Computed values

CdGeP2 in Cm by GGA-PBEsol => volume 23 Å³/atom [observed: CdGeP2 (I-42d): volume 22.15 Å³/atom (diffraction)]
bismuth niobate in Cmc2_1, No. 36, (110) surface, 11.3 Å slab by r²SCAN => mean distance to the nearest neighbour 1.976 Å, distance between the film's outermost nuclei 10.80 Å, shortest distance between two atoms 1.762 Å